According to r²SCAN+rVV10, a (211)-oriented surface of TlGeTe$_{2}$ (space group I4/mcm, #140) has a γ$_{surf}$ of 0.32 J/m2.
At the DFT (r2SCAN) level, MgCo2O4 (space group Pnma) shows an a-axis lattice thermal conductivity at 300 K (r2SCAN, phonon BTE) of 6.70 W/mK, a r2SCAN lattice thermal conductivity κ$_{L}$ in the b direction at 300 K from the phonon Boltzmann equation of 26.05 W/mK, a c-axis lattice thermal conductivity at 300 K from the Boltzmann transport equation with r2SCAN of 9.54 W/mK, a thermal-conductivity-weighted median phonon mean free path at 300 K from r2SCAN BTE calculations of 23.5 nm, a r2SCAN-BTE orientationally averaged lattice thermal conductivity at 300 K in the isotopically pure limit of 14.28 W/mK and a fractional four-phonon contribution to the inverse lifetime of heat-carrying phonons at 300 K from Boltzmann transport theory at the r2SCAN level of 9.1 %.
According to hybrid DFT (HSE06), Ag2ZnSnS4 (space group I-42m) has a 300 K lattice thermal conductivity (LTC) along a from the Peierls–Boltzmann equation using HSE06 of 2.30 W/mK, a κ$_{lat}$ along the b axis at 300 K from the phonon Boltzmann equation in HSE06 of 2.30 W/mK, a BTE-predicted c-direction phonon thermal conductivity κ$_{ph}$ at 300 K in HSE06 of 1.73 W/mK, a phonon MFP at 50% of cumulative κ$_{L}$ at 300 K from the HSE06 Boltzmann transport equation of 26.2 nm, an average isotopically pure lattice thermal conductivity at 300 K (BTE, HSE06) of 2.13 W/mK and a proportion of heat-carrying phonon scattering due to 4-phonon interactions at 300 K (Peierls-Boltzmann equation, HSE06 hybrid functional) of 28.5 %.
Measurements on CuFeO2 (R-3m) find an ordered moment of 4.4 μB (delafosite, for Fe) and a saturation moment per atom of 1.25 μB (delafossite, rhombohedral, powder, in a saturating field, 8 K, pulsed-field magnetization). According to r²SCAN+rVV10, delafossite cuprous ferrite has a maximum local magnetic moment of 3.86 μ_B, a saturation magnetic polarisation J$_{s}$ of 0.00 T and an energy of the lowest non-ferromagnetic order relative to the ferromagnetic state of -35 meV per magnetic atom.
According to DFT (r2SCAN), MgGaF3 (space group P4mm) has a D$_{calc}$ of 3.96 g/cm^3 and a crystal binding energy relative to isolated atoms of 4.31 eV per atom.
At the r²SCAN with independent particles and HSE06's gap level, TaW4TcS12 (space group Pmmn) shows a spread of the absorption onset energy E$_{onset}$ between polarisations of 0.40 eV, a high-frequency dielectric constant ε$_{∞}$ in the independent-particle approximation of 11.89, a maximum theoretical power conversion efficiency (PCE) of a solar absorber layer 500 nm thick of 18.3 % and a linear absorption coefficient at a wavelength of 589 nm of 5.09 per μm.
According to DFT (r2SCAN), Hf$_{2}$Ta$_{2}$C$_{2}$AsP (space group Pm, #6) has an E$_{f}$ of -0.99 eV per atom.
According to r²SCAN0, yttrium scandium oxide (Y$_{3}$ScO$_{6}$) (space group R$\bar{3}$, #148) has a high-frequency dielectric constant of 3.49, a lowest optical phonon frequency ω$_{opt}$(Γ) of 112 cm⁻¹ and a highest Γ-point phonon frequency including LO–TO splitting of 675 cm⁻¹.
As measured, SiC (P63mc) has a band gap of 2.86 eV (8H, indirect, exciton gap). At the GW (G0W0 from r²SCAN) level, 8H-silicon carbide shows a computed band-gap energy of 3.51 eV.
At the DFT (r2SCAN) level, scandium zinc hydride (Sc$_{3}$ZnH$_{4}$) (space group P4/mmm, #123) shows a D$_{calc}$ of 3.73 g/cm^3, a ΔE vs. competing phases of 6 meV/atom, a crystal binding energy relative to isolated atoms of 3.53 eV per atom and a density of states at the Fermi level of 0.31 per eV per atom.
At the HSE06, on the structure from r²SCAN+rVV10 level, SrZn(CN$_{2}$)$_{2}$ (space group Pnma, #62) shows a high-frequency dielectric constant (HSE06) of 3.24.
According to hybrid DFT (HSE06), Cs2VSe3 (space group Cmcm) has a computed band-gap energy of 1.40 eV.
At the DFT (r2SCAN) level, Lu$_{2}$O$_{2}$Te (space group P$\bar{3}$m1, #164) shows an atomic volume of 17.8 Å³/atom.
At the DFT (r2SCAN) level, Ti$_{3}$VRu intermetallic (space group R3m, #160) shows an RMS Fermi velocity v$_{F}$,rms of 2.39 10⁵ m/s, an intraband plasma frequency for a-axis polarisation of 2.80 eV, an unscreened plasma frequency along b of 2.80 eV and a plasma frequency ω$_{p}$ along c of 2.08 eV.
At the r²SCAN+rVV10 level, barium indium oxide (BaIn$_{2}$O$_{4}$) (space group P2$_{1}$/c, #14) shows a K$_{0}$ of 132 GPa.
At the r²SCAN, for the best-conducting or the mean polarisation level, ordered Mg$_{0.625}$Hg$_{0.375}$ (space group P6$_{3}$/mcm, #193) shows an energy of the first plasmon for the polarisation of highest conductivity or averaged over polarisations of 10.13 eV.